trigonal Pt2NbSeTe5 (P3m1, No. 156); DFT-r2SCAN; density of states within about 0.2 eV of the Fermi level 0.512 states/eV per atom
trigonal MgGeN2 (P3m1, No. 156); DFT (LDA) (remark: doubtful; without LO-TO splitting); top optical phonon 836 cm⁻¹
monoclinic VHf2S6 (C2/m, No. 12); DFT (LDA); calculated band gap 0.0 eV
TaSnPt2Te8 (P2/m), +0.75% biaxial strain in the (001) plane; rev-vdW-DF2; density of states within about 0.4 eV of the Fermi level 0.571 states/eV per atom; energy relative to the unstrained cell 0.596 meV/atom; mean in-plane stress, positive in tension 0.488 GPa
AuTlSeTe (P3m1), at 2 GPa; DFT-HSE06; calculated band gap 0.0 eV
orthorhombic PtRb2S2 (Immm, No. 71), -3% biaxial strain in the (001) plane; DFT-PBE; longest distance from S to its first shell of neighbours 2.367 Å; strain normal to the (001) plane 1.744 %
rhombohedral RuBiO3 (R3c, No. 161); DFT-PBEsol; density of states within about 0.2 eV of the Fermi level 0.617 states/eV per atom; shear modulus (Hill average) 62.63 GPa; Young's modulus (Hill average) 169.0 GPa; elastic constant C11 304.7 GPa; elastic constant C12 214.6 GPa; elastic constant C13 123.9 GPa
monoclinic ordered InGa0.5Al0.5O3 (Cm, No. 8); DFT-PBE (remark: doubtful: it includes the strain energy of another functional's geometry); energy of formation -1.8 eV per atom
rhombohedral In4AuPt (R-3m, No. 166); DFT-PBE (remark: doubtful: it includes the strain energy of another functional's geometry); energy of formation -0.4 eV per atom
WSeTe, sheet, on the lattice of ZrSeTe; DFT-PBEsol (remark: doubtful); work function 5.1 eV
trigonal ZnPbSSe (P3m1, No. 156); DFT-PBEsol; mean electron mass 0.63 electron masses
Mg4STe3 (P-4m2), +0.75% biaxial strain in the (001) plane; optB88-vdW; volume 31 Å³ per atom
HfTiCSi (R3m), +4.5% biaxial strain in the (0001) plane; PBE+SOC; density of states within about 0.2 eV of the Fermi level 0.467 states/eV per atom; mean Fermi velocity 4.156 10⁵ m/s
orthorhombic PtSi (Pnma, No. 62), +3% biaxial strain in the (001) plane, other dimensions held; PET-OMAD-S (machine-learned potential); energy relative to the unstrained cell 31.21 meV/atom; mean in-plane stress, positive in tension 10.30 GPa
CdPbSe2 (P4/mmm); DFT-PBEsol; density of states within about 0.2 eV of the Fermi level 0.172 states/eV per atom
In4TeSe2S (P3m1); DFT (LDA) (remark: doubtful: the gap is so narrow that the bands may be crossed or inverted); calculated band gap 0.1 eV
AuBe5-type ZrNi5 (F-43m), +1.2% biaxial strain in the (111) plane; EAM (force field); energy relative to the unstrained cell 2.812 meV/atom; mean in-plane stress, positive in tension 3.068 GPa
cubic SnIn2Li (Fm-3m, No. 225); BLYP; energy of formation -0.1 eV per atom
trigonal Mo3Hf3C2N4 (P-3m1, No. 164), at 10 GPa; DFT-r2SCAN; lattice constant a 3.032 Å; lattice constant c 16.61 Å; density 11.34 g/cm³; mean distance to the nearest neighbour 2.217 Å; shortest distance from N to its first shell of neighbours 2.203 Å; longest distance from N to its first shell of neighbours 2.266 Å
monoclinic ordered Ga0.25Sc0.5Al0.25N (P2/m, No. 10); PET-OMAD-S (machine-learned potential) (remark: without LO-TO splitting); top optical phonon 660 cm⁻¹
orthorhombic Pb3Si5 (Amm2, No. 38); MACE-MPA-0 (machine-learned potential); energy of formation 0.3 eV per atom
trigonal NiAgCo (P3m1, No. 156); MACE-MPA-0 (machine-learned potential); volume 13 Å³ per atom
ZrSnS4 (P2/m), at 2 GPa; DFT (LDA); lowest optical phonon at the zone centre (negative if imaginary) 50.00 cm⁻¹
trigonal ordered W0.75Mo0.25Se1.5Te0.5 (P3m1, No. 156), +1.5% biaxial strain in the (0001) plane; MACE-MPA-0+D3(BJ) (machine-learned potential); energy relative to the unstrained cell 5.130 meV/atom; mean in-plane stress, positive in tension 2.523 GPa
rhombohedral SnZnN2 (R3m, No. 160), +1% biaxial strain in the (0001) plane; PET-OMAD-S (machine-learned potential); energy relative to the unstrained cell 2.504 meV/atom; mean in-plane stress, positive in tension 2.954 GPa
2H-NbSe2; r2SCAN+D3(BJ); volume 22 Å³ per atom [experimental value: volume = 21.44 Å³/atom (diffraction)]
monoclinic PdPtSe2S2 (P21, No. 4), +3% uniaxial strain along [100]; DFT-r2SCAN (remark: doubtful: the gap is so narrow that the bands may be crossed or inverted); calculated smallest direct gap 0.688 eV
Ti2InN (P63/mmc), +1.5% uniaxial strain along [0001]; PET-OMAD-S (machine-learned potential); volume 14 Å³ per atom
famatinite-type Cu3AsSe4, +1.5% uniaxial strain along [001]; DFT-PBE; density of states within about 0.2 eV of the Fermi level 0.355 states/eV per atom
rhombohedral Co2NF (R3m, No. 160); DFT-PBEsol; net moment 0.5 μB per atom
monoclinic ordered Zr0.25Hf0.75O2 (Cm, No. 8); SevenNet-l3i5 (machine-learned potential); volume 14 Å³ per atom
monoclinic GaIn4NSb4 (Cm, No. 8); rSCAN (remark: doubtful: it includes the strain energy of another functional's geometry); energy of formation -0.1 eV per atom